First-principles data

Task: estimate the HSE06 result for barium digermanide (BaGe2) (P6/mmm, no. 191).
Answer: mean density of states in a window of roughly ±0.2 eV centred on EF 0.389 states/eV per atom and Fermi velocity averaged over the Fermi surface 6.690 10⁵ m/s

Q: What does PBEsol give for Zn3Ni4Mg (P4/mmm, no. 123) (using the MgPd4Zn3 cell parameters)?
A: The mean density of states in a window of roughly ±0.2 eV centred on EF is 0.380 states/eV per atom, the G_VRH is 36.06 GPa, the Young's modulus (Voigt–Reuss–Hill average) is 89.59 GPa, the elastic stiffness c11 is 103.6 GPa, the elastic stiffness c12 is 20.02 GPa and the elastic stiffness c13 is 49.35 GPa.

Q: What does r2SCAN give for Pd2B (Pnnm, no. 58) (at 4 gigapascals)?
A: The average volume per atom is 12.5 Å3/atom.
In experiments on Pd2B (Pnnm) at ambient pressure, the volume is 12.47 Å³/atom (diffraction).

Q: What does GW (G₀W₀@PBE) give for CsAlAsH (P3m1) (+0.8% biaxial strain in the (0001) plane)?
A: The calculated minimum direct band gap is 2.648 eV.